Calculations on Sb2Se2Te [R-3m, no. 166] with rVV10 (remark: doubtful: the gap is so narrow that the bands may be crossed or inverted) yield a computed VBM–CBM gap of 0.1 eV.
With DFT-LDA, we obtain for Zr3SSe5 [P3m1, no. 156] (under biaxial strain of +2% in the (0001) plane, other dimensions fixed) a strain energy E_s of 7.304 meV/atom and an average of the two in-plane principal stresses (tension taken as positive) of 2.640 GPa.
With AM05, we obtain for AgRb5SOTe [P4mm, no. 99] a computed E_g^dir of 1.631 eV.
In experiments on unstrained SnCl2 (Pnma), the band gap is 3.9 eV. Calculations on SnCl2 [P212121] (on the lattice of GeCl2) with HSE yield a computed E_g^dir of 3.545 eV.
With GW (G0W0 from r²SCAN), we obtain for ordered K0.5Na0.5TlI2 [P2/m, no. 10] (-1.5% axial strain in the [100] direction) a computed E_g^dir of 4.488 eV.
Measurements on NiP2 (C2/c) find a formation enthalpy of -129 kJ/mol (powder, thermochemical tables). With GGA-PBEsol, we obtain for monoclinic NiP2 [C2/c] an E_f of -0.4 eV per atom.
Calculations on MgSnSe3 [R-3] with r²SCAN yield a frequency of the lowest Γ-point optical mode (negative values denote imaginary frequencies) of 66.19 cm-1.
Calculations on ordered In0.25Al0.75P0.75Sb0.25 [P3m1, no. 156] (using the InGa3P3Sb cell parameters) with HSE (remark: without LO-TO splitting) yield a maximum zone-center phonon frequency (no LO-TO splitting) of 457 cm-1.